Q: What does DFT (PBEsol) give for ordered W0.5Mo0.5N [P-3m1] (-2% equibiaxial strain in (0001))?
A: The average volume per atom is 9.6 Å3/atom.

Q: What does MACE-MPA-0 (machine-learned potential) give for molybdenum mononitride [P6_3/mmc] (+1% equibiaxial strain in (0001))?
A: The average volume per atom is 10.1 Å3/atom.
Experimentally, unstrained MoN (P63mc) has a volume of 10.01 Å³/atom (diffraction).

Task: estimate the PET-OMat-S (machine-learned potential) result for Sc2YN3 [I4/mmm].
Answer: average volume per atom 12.7 Å3/atom

Task: estimate the DFT (PBE) result for rock-salt tantalum(IV) carbide.
Answer: average volume per atom 11.2 Å3/atom
Experimentally, it has a volume of 11.04 Å³/atom (diffraction).

Task: estimate the PBE+D3 result for In6AsSb5 [Cm].
Answer: average volume per atom 34.8 Å3/atom

Task: estimate the rigid-ion Morse (force field) result for Cr2O3 [R-3c] (+1% biaxial strain in the (11-20) plane).
Answer: average volume per atom 9.9 Å3/atom
In the lab, unstrained Cr2O3 (R-3c) shows a volume of 9.66 Å³/atom (diffraction).

Task: estimate the r2SCAN meta-GGA result for ordered LiTa0.5Nb0.5O3 [P4/mmm].
Answer: average volume per atom 12.2 Å3/atom

Q: What does MACE-MPA-0 (machine-learned potential) give for ordered PbS0.875Se0.125 [P2/m] (+1.5% equibiaxial strain in (001))?
A: The average volume per atom is 28.0 Å3/atom.

Task: estimate the SevenNet-l3i5 (machine-learned potential) result for ordered Hf0.5Ti0.5Si [P2_1/m].
Answer: average volume per atom 16.2 Å3/atom

Task: estimate the DFT (PBE) result for BaSbCl [Cc] (uniaxially strained by +0.5% along [010]).
Answer: average volume per atom 38.1 Å3/atom

Task: estimate the DFT (PBE) result for Mo7CrN8 [P3m1].
Answer: average volume per atom 9.9 Å3/atom

Task: estimate the DFT-LDA result for ordered Sn0.125Si0.375Ge0.5 [Cm] (+0.8% equibiaxial strain in (001)).
Answer: average volume per atom 22.3 Å3/atom

Task: estimate the DFT (PBE) result for ordered GaTa0.5Nb0.5N2 [P3m1] (P3m1 configuration, 10% heteroatomic pairs).
Answer: average volume per atom 10.3 Å3/atom

Task: estimate the rev-vdW-DF2 result for MoSnS4 [P-6m2] (+1.2% equibiaxial strain in (0001)).
Answer: average volume per atom 20.4 Å3/atom

Q: What does DFT (PBEsol) give for ordered HgSe0.75S0.25 [P-43m]?
A: The average volume per atom is 28.2 Å3/atom.

Task: estimate the r2SCAN meta-GGA result for MnSrSb2 [I-4m2] (under 8 GPa pressure).
Answer: average volume per atom 24.6 Å3/atom